Calculated properties

Au2K2Te4Th (100) surface (C2/m), slab thickness = 8.1 Å | HSE06 | calculated band gap: 1.0 eV
AlY4Zn3 (10-10) surface (R-3m), slab thickness = 7.2 Å | PBEsol | calculated band gap: 0.0 eV
As2GaIn (110) surface (Pmc2_1), slab thickness = 7.2 Å | PBEsol | calculated band gap: 1.0 eV; vs experiment: Ga0.5In0.5As (alloy): band gap = 0.8 eV (polycrystal, 100 K, direct, n = 5e16 to 2.5e18 cm-3, photoconductivity)
Ag5Cu4 (100) surface (Fmm2), slab thickness = 7.8 Å | HSE12 | calculated band gap: 0.0 eV
Ba3Se3SrTe (Pmmm) | PBEsol | calculated band gap: 1.6 eV
Ba2AgSi (R3m), (11-20) surface, 6.8 Å film | PBEsol | calculated band gap: 0.0 eV
GeSi5C2 (P3m1), (11-20) surface, 8.4 Å film | HSE06 | calculated band gap: 0.4 eV
GeSi (110) surface (Fmmm), 12.7 Å film with H-terminated surfaces | HSEsol | calculated band gap: 1.2 eV; vs experiment: Si0.5Ge0.5 (alloy, amorphous): optical gap = 1.43 eV (film, hydrogenated a-Si,Ge:H, about 50 at.% Ge, magnetron sputtered, Tauc plot)
Ge3NiY (Cmmm) | HSE06 | calculated band gap: 0.0 eV; vs experiment: band gap = 0 eV (a metal, no gap)
AlLa2Pt (11-20) surface (R3m), slab thickness = 13.6 Å | r2SCAN+rVV10 | calculated band gap: 0.0 eV
ScCuO2, (11-20) film, about 10 Å thick | HSEsol | calculated band gap: 3.6 eV
As2Cs2In2O (C2/m) | HSE06 | calculated band gap: 1.7 eV